When EuGe2-type BaSi<sub>2</sub> (-3% uniaxial strain parallel to [1-100]) is calculated with CHGNet 0.3.0 (machine-learned potential), the volume is 25.7 Å³ per atom. Experiment gives unstrained BaSi2 (P-3m1) a volume of 25.20 Å³/atom (diffraction).

We ran HSE06 on α-Zn<sub>3</sub>P<sub>2</sub> (-3% equibiaxial strain in (001)) and found that its volume is 18.1 Å³ per atom. When unstrained Zn3P2 (P42/nmc) is measured, the volume is 18.59 Å³/atom (diffraction).

We ran r²SCAN on In<sub>4</sub>C<sub>3</sub> in R-3m and found that its volume is 17.0 Å³ per atom.

When Cr in Im-3m (-1% biaxial strain in the (001) plane) is calculated with LDA, the volume is 10.7 Å³ per atom. When unstrained Cr (Im-3m) is measured, the volume is 11.99 Å³/atom (diffraction).

We ran SG4 on NbPtCu<sub>4</sub> in F-43m (+1.2% equibiaxial strain in (001)) and found that its volume is 12.9 Å³ per atom.

We ran PET-OMat-S (machine-learned potential) on Pu<sub>2</sub>Fe in P-62m and found that its volume is 20.8 Å³ per atom.

When Au<sub>9</sub>In<sub>3</sub>Bi<sub>2</sub>Sb in R3 is calculated with PBEsol, the volume is 22.2 Å³ per atom.

When LaGaH<sub>6</sub> in R-3m is calculated with r²SCAN, the volume is 9.4 Å³ per atom.

We ran r²SCAN on Cu<sub>3</sub>AuS<sub>2</sub> in R32 and found that its volume is 18.9 Å³ per atom.

We ran r²SCAN on pyrochlore La<sub>2</sub>Sn<sub>2</sub>O<sub>7</sub> (-1.5% uniaxial strain parallel to [110]) and found that its volume is 14.0 Å³ per atom.

When Mn<sub>2</sub>AlB<sub>2</sub> MAB phase (+1% uniaxial strain parallel to [001]) is calculated with HISS (remark: doubtful: the run may have ended in a false, metastable or unconverged electronic or spin state), the volume is 9.0 Å³ per atom. When unstrained Mn2AlB2 (Cmmm) is measured, the volume is 9.35 Å³/atom (diffraction).

We ran vdW-DF-C09 on CsSnSb in P6<sub>3</sub>mc and found that its volume is 40.3 Å³ per atom.

We ran SevenNet-l3i5 (machine-learned potential) on Fe5PtPd3Ni in P4mm (-1% biaxial strain in the (100) plane) and found that its volume is 13.5 Å³ per atom.

We ran r2SCAN+D3(BJ) on Hf<sub>3</sub>TiS<sub>2</sub>Se<sub>6</sub> in P3m1 and found that its volume is 23.6 Å³ per atom.

When C<sub>6</sub>H<sub>5</sub>FN<sub>2</sub> in P-1 (at a pressure of 4 GPa) is calculated with HSE06+D3, the volume is 8.5 Å³ per atom.

We ran PBEsol on Pd6In2SnSb in P-6m2 and found that its volume is 18.4 Å³ per atom.

When LaCoPtSi2 in P4/nmm is calculated with SevenNet-l3i5 (machine-learned potential), the volume is 17.2 Å³ per atom.

We ran r²SCAN on Sc<sub>3</sub>InN<sub>2</sub> in P6<sub>3</sub>/mmc and found that its volume is 15.2 Å³ per atom.

When alpha-CF4 in C2/c is calculated with r2SCAN+D3(BJ), the volume is 12.6 Å³ per atom. As measured, it has a volume of 13.28 Å³/atom (diffraction).

When C<sub>6</sub>H<sub>6</sub>In<sub>2</sub>F<sub>2</sub>O<sub>4</sub> in P-1 is calculated with r2SCAN+D3(BJ), the volume is 10.7 Å³ per atom.

When rosiaite (PbSb<sub>2</sub>O<sub>6</sub>) is calculated with PBEsol, the volume is 14.7 Å³ per atom. Experimentally, it has a volume of 14.54 Å³/atom (diffraction).

When BaAu<sub>2</sub> in P6/mmm is calculated with PBEsol (remark: doubtful), the volume is 27.2 Å³ per atom. Experiment gives it a volume of 27.44 Å³/atom (diffraction).

When RuPN in Pmn2<sub>1</sub> (ordered Pmn21 structure) is calculated with r²SCAN, the volume is 11.5 Å³ per atom.

When Ga<sub>2</sub>TaSbO<sub>8</sub> in Cmmm (at a pressure of 6 GPa) is calculated with PBEsol, the volume is 10.6 Å³ per atom.